First-principles data

Calculations on BiO4Y (space group I41/a) with HSE06 yield a calculated VBM–CBM gap of 2.5 eV.
With r2SCAN, we obtain for Fe2CoGe (space group Cmcm) a calculated VBM–CBM gap of 0.0 eV.
With HSE06, we obtain for Mg6O78PdTe35 (space group P1) a calculated VBM–CBM gap of 1.9 eV.
Calculations on alpha-germanium selenide (space group Pnma) with HSE06 yield a calculated VBM–CBM gap of 1.4 eV. Experiment gives GeSe (Pnma) a band gap of 1.2 eV (optical).
Calculations on CsGa2S4Tl (space group C2/c) with HSE06 yield a calculated VBM–CBM gap of 3.3 eV.
Calculations on Th2HfTe6 (space group R-3) with HSE06 yield a calculated VBM–CBM gap of 1.4 eV.
Calculations on LaMoS12Ta3W2 (space group P21/m) with HSE06 yield a calculated VBM–CBM gap of 1.3 eV.
With HSEsol, we obtain for ordered GeTe0.2Se0.8 (space group C2/m) a calculated VBM–CBM gap of 0.2 eV.